{"formula": "Sn", "sg": "Fm-3m", "case": "(110) surface, 6.8 Å film", "expt.": "Sn (I41/amd): work function = 4.4 eV (clean surface in vacuum)", "xc": "GGA-PBE", "work function φ [eV]": 3.99}
{"formula": "orthorhombic diantimony triselenide", "sg": "Pnma", "case": "two-dimensional (2D) nanosheet, 2-layer stack", "expt.": "Sb2Se3 (orthorhombic, Pbnm setting, Pnma): ionisation energy = 5.13 eV ((100) face, XPS valence band edge and secondary electron cut-off)", "xc": "LDA", "ionization potential [eV]": 5.07}